Computed values

MoSe₂TaTe₂ [P3m1] by r2SCAN+rVV10 -> density of states N(E) averaged over approximately EF ± 0.4 eV 0.322 states/eV per atom, spin polarization near EF -17.56 %
AgS₂Ta [P6₃/mmc] by r²SCAN -> volume per atom 18.9 Å^3/atom
AlAsB₃P₃ [Pm], silicon atom occupying an arsenic lattice site, 1 in 8 by GGA-PBEsol -> ΔE_sub 0.49 eV
CdMgSSe (100) surface [Pmn2₁], 8.3 Å film by HSEsol -> electron affinity 3.61 eV
Pt8Ni [I4/mmm] by GGA-PBEsol (remark: without LO-TO splitting) -> highest-frequency Γ mode without LO–TO splitting 189 cm^-1
Bi₃Sb₂Te₂ (100) surface [C2/m], 14.4 Å film by SevenNet-0 (machine-learned potential) -> surface energy 0.09 J m⁻²
Al₃Ir₆Nb₂Si [I4mm] by MACE-MPA-0 (machine-learned potential) -> arithmetic mean of the Voigt and Reuss shear moduli 124.4 GPa, Young's modulus (Voigt–Reuss–Hill average) 324.0 GPa, max. Γ phonon freq. (computed cell) 384.8 cm^-1, NbIr₃Al₂–NbIr₃Si₂ mixing energy (P4/mmm endmembers as reference) -10.11 meV/atom, Poisson's ratio νH in the Hill approximation 0.302, polycrystalline longitudinal elastic wave velocity vl 5.598 km/s
BaSn₂Zn (001) surface [Cmcm], 9.5 Å film by r²SCAN -> density of states N(E) averaged over approximately EF ± 0.2 eV 0.434 states/eV per atom
ZrCd3 [Pm-3m], (111) surface, 7.5 Å film by HSE03 -> WF 3.75 eV
Ca₂CsH₆Rb [Fm3̄m] by PET-OMat-S+D3(BJ) (machine-learned potential) -> E_form -0.47 eV atom⁻¹
AsCdCs₂MgSb [I2₁2₁2₁] by TPSS -> E_form -0.54 eV atom⁻¹
CdS₄Zn₃ [Cm], neutral vacancy on the sulfur sublattice (site 3 of 4), 32-atom cell by DD-PBE0 -> calculated largest eigenvalue gap in the neighborhood of the Fermi level 2.518 eV, calculated occupied-unoccupied gap 2.518 eV; vs lab value: Cd0.25Zn0.75S (alloy, P63mc): band gap 3.2 eV (film, optical absorption)
IrO₆PtRa [P312] by r²SCAN -> largest local magnetic moment (spin contribution) 1.357 μB
C40 chromium disilicide, gold atom occupying a silicon lattice site, 1 in 18 by r2SCAN+rVV10 -> M_tot per cell 3 μB, largest local magnetic moment (spin contribution) 0.910 μB
Mo₃Se₇TaTe [P3m1] by rVV10 -> density of states N(E) averaged over approximately EF ± 0.4 eV 0.266 states/eV per atom
Al₆Co₂Ni₃Ru [Pmm2], neutral vacancy on the nickel sublattice (next to 8 Al, 5 Ni and 1 Ru), 24-atom cell by GGA-PBEsol (remark: doubtful) -> M_tot per cell 0.276 μB, largest local magnetic moment (spin contribution) 0.231 μB